We ran r2SCAN0 on SrMn2As2 [P-3m1, #164] and found that its computed band gap is 2.06 eV.

When carobbiite (potassium fluoride) (on the r2SCAN structure) is calculated with QSGW with the vertex, the computed band gap is 11.92 eV. In experiments on it, the band gap is 10.7 eV (rocksalt).

When OsGe2 (osmium digermanide) [C2/m, #12] is calculated with r2SCAN0, the volume per atom is 15.3 Å^3/atom.

We ran PBE on rock-salt MnO [Fm-3m] and found that its volume per atom is 10.9 Å^3/atom. Experimentally, it has a volume of 10.98 Å³/atom (diffraction).

When Ba5(BO3)3F [Pnma] is calculated with HSEsol, the a is 7.577 Å, the lattice constant b is 14.675 Å and the unit-cell edge length c is 10.197 Å. Measurements on Ba5(BO3)3F (Pnma) find a = 7.608, b = 14.83, c = 10.287 Å (293 K, diffraction, on the paper's own axes).

When EuVO4 (europium vanadate) [I41/amd, #141] is calculated with r2SCAN, the E_coh is 6.02 eV per atom.

We ran r2SCAN0 on CeCo3B2 [P6/mmm, #191] and found that its volume per atom is 12.0 Å^3/atom. Experiment gives it a volume of 11.23 Å³/atom (diffraction).

When Nd2Ti2O7 (neodymium dititanate) [P21, #4] is calculated with PBE0 (remark: 4f levels left out), the computed minimum direct band gap is 5.38 eV.

When rock salt lead(II) telluride [Fm-3m, #225] is calculated with r2SCAN0, the C33 is 119 GPa, the C44 is 16.5 GPa and the C66 is 16.5 GPa. As measured, it has a C44 of 13.22 GPa (altaite, 298 K).

We ran revTPSS on B2 caesium auride and found that its computed band gap is 0.87 eV. In the lab, it shows an optical gap of 2.6 eV (CsCl type, 298 K).

We ran r2SCAN0 on MgNb2O6 [Pbcn] and found that its volume per atom is 11.1 Å^3/atom. In the lab, it shows a volume of 11.31 Å³/atom (diffraction).

When SrGa2S4 (strontium gallium sulfide) [Fddd, #70] (on the r2SCAN structure) is calculated with DD-r2SCANH with spin-orbit coupling, the computed band gap is 4.61 eV. In the lab, it shows a band gap of 4.4 eV (orthorhombic).

We ran r2SCAN on CsOs2O6 [Fd-3m, #227] and found that its E_coh is 5.10 eV per atom.

When K3Ta2AsS11 [Cc, #9] is calculated with SCAN, the a is 14.381 Å, the lattice constant b is 12.591 Å, the unit-cell edge length c is 9.554 Å and the angle between the a and c axes is 99.90 deg.

When BaTi4O9 (BT4) [Pmmn, #59] is calculated with PBEsol, the a is 3.771 Å, the lattice constant b is 14.510 Å and the unit-cell edge length c is 6.298 Å. Measurements on it find a = 3.794, b = 14.527, c = 6.293 Å (on the paper's own axes).

We ran vdW-DF3-opt2 on BaSn5 [P6/mmm, #191] and found that its a is 5.414 Å and its unit-cell edge length c is 7.070 Å. Measurements on BaSn5 (P6/mmm) find a = 5.368, c = 7.097 Å (hexagonal, AlB2-derived variant, 300 K, powder x-ray diffraction with Si internal standard).

When Bi2O2Se (bismuth oxyselenide) [I4/mmm, #139] is calculated with r2SCAN (remark: of the electrons alone, at long wavelengths), the real part of the refractive index is 3.31 and the double refraction is 0.414.

When EuCdGeSe4 [Ama2, #40] is calculated with RPBE (remark: in its own antiferromagnetic order), the net magnetic moment μ is 0.00 Bohr magnetons per atom.

When body-centered cubic potassium metal is calculated with r2SCANh, the volume per atom is 76.6 Å^3/atom. In the lab, it shows a volume of 72.23 Å³/atom (78 K, diffraction).

When Tl2CdSnSe4 [I-42m] is calculated with r2SCAN, the computed minimum direct band gap is 1.05 eV. When Tl2CdSnSe4 (I-42m) is measured, the band gap is 1.39 eV (optical).

When antifluorite K2O [Fm-3m] is calculated with LAK, the volume per atom is 21.6 Å^3/atom. Measurements on K2O (Fm-3m) find a volume of 22.22 Å³/atom (diffraction).

When Na2B8O13 (sodium octaborate) [P21/c, #14] is calculated with HSE06, the volume per atom is 10.9 Å^3/atom. Experimentally, Na2B8O13 (P21/c) has a volume of 10.47 Å³/atom (diffraction).

We ran PBE on WAl4 [Cm, #8] and found that its enthalpy of formation is -0.15 eV per atom.

We ran r2SCANh on rock-salt RbF [Fm-3m] and found that its enthalpy of formation is -2.88 eV per atom. Measurements on RbF (Fm-3m) find a formation enthalpy of -549 kJ/mol (298 K).